Hf2Ta6MoSn3 (#66), (041) surface by DFT (r2SCAN) -> surface energy σ 1.97 J/m²
SrNiAl2 (#63) by DFT (r2SCAN) -> enthalpy of formation -0.45 eV atom⁻¹
strontium hafnate (#167) by DD-r2SCANH with spin-orbit coupling -> theoretical energy gap 6.80 eV; vs experimental value: SrHfO3 (cubic perovskite, Pm-3m): band gap 6.1 eV
Ba3AsN (#62) by hybrid DFT (HSE06) -> theoretical energy gap 1.07 eV
AgCd2InS4 (#82) by r2SCAN+rVV10 -> bulk modulus B_0 63 GPa
TiWN2 (#194) by DFT-PBEsol -> enthalpy of formation -1.03 eV atom⁻¹
PtSnO4 (I41md) by DFT (r2SCAN) -> aa component of the lattice thermal conductivity tensor at room temperature (BTE with r2SCAN force constants) 16.69 W m-1 K-1, κ_ph(300 K) parallel to b from the Peierls–Boltzmann equation at the r²SCAN level 16.69 W m-1 K-1, κ_L,c(300 K) from DFT (r2SCAN) + phonon BTE 25.08 W m-1 K-1, phonon mean free path at 50% cumulative lattice thermal conductivity at room temperature (BTE, r2SCAN) 59.3 nm, mean κ_lat at room temperature with no phonon–isotope scattering (r2SCAN phonon BTE) 19.82 W m-1 K-1, four-phonon contribution to the total scattering rate of heat-carrying phonons at room temperature (BTE, r2SCAN) 15.5 %
CaYAs2 (#166) by DFT (r2SCAN) -> mean atomic volume 25.8 Å3/atom
gallium(III) phosphide by r2SCANh -> theoretical energy gap 2.32 eV; vs experimental value: band gap 2.24 eV (p-type)
LiAsSe2 (#166) by r2SCAN+rVV10 -> shear elastic modulus 34 GPa, Young's modulus of elasticity 83 GPa
Sr2Mg2As3 (C2/m) by r2SCAN+rVV10 -> mean atomic volume 25.7 Å3/atom
Ca7Si16O39 (#148) by DFT (r2SCAN) -> enthalpy of formation -3.08 eV atom⁻¹
KCaVO4 (Cc) by hybrid DFT (HSE06) -> theoretical energy gap 5.68 eV
high-pressure orthorhombic tungsten dioxide by r2SCAN+U -> theoretical E_g^dir 1.49 eV
Hf3InP2 (#194) by DFT (r2SCAN) -> total magnetic moment per atom 0.00 Bohr magnetons per atom
Tl4RaSe7 (#7) by an independent-particle absorption spectrum (r2SCAN+rVV10, shifted to HSE06's gap) -> theoretical optical absorption edge minus bandgap 0.07 eV
MgCd (#221) by DFT (r2SCAN) -> mean atomic volume 20.8 Å3/atom; vs experimental value: MgCd (Pmma): volume 21.31 Å³/atom (diffraction)
Si2O3Se (Ima2), (010) surface by r2SCAN+rVV10 -> surface energy σ 1.25 J/m²
ScGa3O6 (#146), carriers: electrons by a thermal average over PBEsol's bands (fitted to HSE06's) -> conduction-band conductivity mass m*_σ based on HSE06 band energies 0.342 m0
β-tungsten disilicide by r2SCAN's bands fitted to HSE06's (with spin-orbit coupling) -> bandgap of the input band structure (HSE06 with spin-orbit coupling, negative if the bands overlap) 0.41 eV
NbZnSi (#63) by r2SCAN+D4 -> enthalpy of formation -0.30 eV atom⁻¹
iron tetrafluoride (#43), temperature: 300 by r2SCAN+U (remark: without scattering by spins) -> largest principal value of the r2SCAN+U BTE lattice thermal conductivity tensor at room temperature 3.52 W m-1 K-1, average lattice thermal conductivity of the isotopically pure crystal at room temperature (BTE, r2SCAN+U) 2.79 W m-1 K-1, lattice thermal conductivity along the a axis at room temperature from the Boltzmann transport equation with r2SCAN+U 3.05 W m-1 K-1, lattice thermal conductivity along the b axis at room temperature (BTE, r2SCAN+U) 3.52 W m-1 K-1, lattice thermal conductivity along the c axis at room temperature (BTE, r2SCAN+U) 1.79 W m-1 K-1
W3Tc (#225), (221) surface by DFT (r2SCAN) -> work function 4.35 eV
ZnSb2 (#96) by DFT (r2SCAN) -> total magnetic moment per atom 0.00 Bohr magnetons per atom